DFT results

According to SevenNet-l3i5+D3(BJ) (machine-learned potential), SrCaTiSnO6 (P4mm, tetragonal) has a mean atomic volume of 13 Å3/atom.

According to PBE, ordered Ge0.25Si0.75O2 (P3, trigonal) has a mean atomic volume of 17 Å3/atom.

At the PBEsol level, Sr2Cu3O4Br2 (I4/mmm, tetragonal) (-0.5% uniaxial strain along [001]) shows a mean atomic volume of 18 Å3/atom. Measurements on unstrained Sr2Cu3O4Br2 (I4/mmm) find a volume of 18.22 Å³/atom (diffraction).

According to CHGNet 0.3.0 (machine-learned potential), Mn3Co3Sn2 (Amm2, orthorhombic) has a mean atomic volume of 14 Å3/atom.

At the PBEsol level, Zr3NbMo2N6 (Cm, monoclinic) (+1% biaxial strain in the (010) plane) shows a mean atomic volume of 11 Å3/atom.

According to PBEsol, Li4AgF5 (C2/m) (-1.5% biaxial strain in the (001) plane) has a mean atomic volume of 10 Å3/atom.

At the SevenNet-l3i5 (machine-learned potential) level, ordered In0.5Al1.5O3 (Cm, monoclinic) shows a mean atomic volume of 10 Å3/atom.

According to PET-MAD-S 1.6 (machine-learned potential), Ni6BSi2 (P-62m, hexagonal) has a mean atomic volume of 10 Å3/atom. Experimentally, it has a volume of 10.38 Å³/atom (diffraction).

At the LDA level, Zr5TiN6 (C2/m, monoclinic) (+1.5% uniaxial strain along [001]) shows a mean atomic volume of 11 Å3/atom.

At the PBE level, Li2BiAsF12 (P-1, triclinic) (+0.8% biaxial strain in the (001) plane) shows a mean atomic volume of 14 Å3/atom.

According to PET-OMAD-S+D3(BJ) (machine-learned potential), Al2InGaO6 (R3, rhombohedral) (-1.6% uniaxial strain along [11-20]) has a mean atomic volume of 9 Å3/atom.

At the PET-MAD-S 1.6 (machine-learned potential) level, MgCd2ZnS4 (P3m1, trigonal) (-3.6% uniaxial strain along [11-20]) shows a mean atomic volume of 23 Å3/atom.